Formula  Symmetry  System  Functional  Remark  Result  measured
Fe3Mn  I4/mmm, #139  (100) face, d_slab = 5.1 Å  r2SCAN meta-GGA  -  density of states within about 0.2 eV of the Fermi level 0.911 states/eV per atom; spin polarisation near the Fermi level -66.74 %; largest spin moment on one atom 3.865 μB  -
GaGeInTe3  P3m1, #156  substitutional silicon on the gallium site (SiGa), 1/4 substitution  PBEsol+SOC  doubtful  density of states within about 0.4 eV of the Fermi level 0.364 states/eV per atom  -
scheelite lutetium orthovanadate  -  (101) face, d_slab = 4.5 Å  WC  -  calculated smallest direct gap 3.672 eV  bulk LuVO4 (I41/amd): band gap = 3.79 eV (normal-incidence reflectance maximum)
Ag2Al7  P-31m, #162  (11-20) face, d_slab = 10.2 Å  DFT-LDA  -  work function 4.34 eV  -
NiRh2Zn3  P-3m1, #164  substitutional aluminum on the zinc site (AlZn) (next to 1 Ni, 7 Rh and 6 Zn), 1/18 substitution  optPBE-vdW  -  density of states within about 0.4 eV of the Fermi level 0.449 states/eV per atom  -
Ga2Pd9Ta  I4/mmm, #139  -  DFT (PBEsol)  -  density of states within about 0.4 eV of the Fermi level 0.459 states/eV per atom  -
InPPt4  P4/mmm, #123  -  vdW-DF-C09  -  density of states within about 0.4 eV of the Fermi level 0.323 states/eV per atom  -
PtPd5As  P4/mmm  Si substituting for As, 1 in 4  HSE06 hybrid DFT  -  substitution energy -0.92 eV  -